First-principles data

| Crystal | Space group | Case | Theory | Remark | Result | observed |
|---|---|---|---|---|---|---|
| stannite CuMn2InSe4 | - | - | MS-PBEl | doubtful: it includes the strain energy of another functional's geometry | enthalpy of formation -0.53 eV/atom | - |
| Ag2InF5 | Cmcm | +1% biaxial strain in the (010) plane, other dimensions held | r2SCAN | - | electron band mass 0.51 m_e | - |
| YAu2InAl | P4/nmm | - | LDA | doubtful: it includes the strain energy of another functional's geometry | enthalpy of formation -0.62 eV/atom | - |
| C12H4F4Cl2Se2 | P-1 | - | GAM | doubtful | reciprocal of the direction-averaged inverse hole effective mass 1.082 m_e | - |
| Pd4AgCuAl2 | R-3m | - | PET-OMat-S (machine-learned potential) | - | C11 208.2 GPa; C12 132.3 GPa; C13 111.2 GPa; C33 184.2 GPa; C44 17.55 GPa | - |
| Zr2RuNiBi2 | I-42d | - | HSE06 | - | calculated smallest direct gap 1.009 eV; Voigt–Reuss–Hill shear modulus 64.31 GPa; Young's modulus (Voigt–Reuss–Hill average) 165.9 GPa; C11 229.3 GPa; C12 82.24 GPa; C13 83.05 GPa | - |
| Nb2WSe6 | C2/m | - | r2SCAN+SOC | doubtful | N(E) within ~0.2 eV of E_F 0.279 states/eV per atom | - |
| MnSnPb | Ima2 | - | PET-OMat-S (machine-learned potential) | - | lowest optical phonon frequency at Γ (imaginary shown as negative) 69.64 cm-1 | - |
| In5AlP3Sb3 | P3m1 | - | PBEsol | - | cell volume per atom 28.9 A^3/atom | - |
| Sn3Ge5Pb6 | Cm | - | r2SCAN | - | calculated VBM–CBM gap 0.00 eV | - |
| Mn5Fe2Co7 | P4/mmm | - | HSE06 | doubtful: the cell isn't fully relaxed | N(E) within ~0.4 eV of E_F 0.395 states/eV per atom; spin polarisation of the electronic states near the Fermi level -46.30 %; maximum spin magnetic moment on a single atom 3.864 μB | - |
| polar orthorhombic hafnium(IV) oxide | Pca21 | -2.25% uniaxial strain along [001] | B1WC | - | calculated VBM–CBM gap 5.86 eV | HfO2 (phase not stated): band gap 5.6 eV (approximate, gate dielectric) |
| Fe5Al2 | R-3m | - | PBEsol | - | N(E) within ~0.2 eV of E_F 0.685 states/eV per atom; spin polarisation of the electronic states near the Fermi level -22.78 %; maximum spin magnetic moment on a single atom 2.313 μB | - |
| LaCoZn6 | P4/mmm | - | PET-OMat-S (machine-learned potential) | not the ground state | bulk modulus B_0 72 GPa | - |
| stannite Cu2CdSnTe4 | - | +3% uniaxial strain along [110] | HSE06 | - | calculated smallest direct gap 0.580 eV | - |
| C10H16N2O3Se4 | C2/c | - | r2SCAN+D3(BJ) | without LO-TO splitting | highest optical phonon frequency at Γ 3269 cm-1 | - |
| indium(II) telluride | - | isolated sheet | HSE06@PBE | - | calculated smallest direct gap 2.113 eV | - |
| Co4P6N12O | I-43m | - | r2SCAN | not the ground state | magnetization M 0.52 μ_B/atom | - |
| TaNiSi2 | Cmcm | on the lattice of ZrNiSi2 | HSE06 | - | calculated VBM–CBM gap 0.00 eV | - |
| dimercury diiodide | F-43m | at 0.5 GPa | r2SCAN+D3(BJ) | - | calculated VBM–CBM gap 0.00 eV | HgI (I4/mmm): band gap 2.37 eV (at 300 K, by optical absorption, on a single crystal) |
| NbWGaC | Pm | - | PBEsol | - | enthalpy of formation -0.33 eV/atom | - |
| LiEuBi | P63/mmc | on the lattice of LiBaBi | LDA (VWN) | - | magnetization M 2.33 μ_B/atom | - |
| La2AlO2 | I4/mmm | - | HSE06 | - | cell volume per atom 23.9 A^3/atom | - |
| Y2V2O7 | Fd-3m | - | HSE06 | - | magnetization M 0.18 μ_B/atom | - |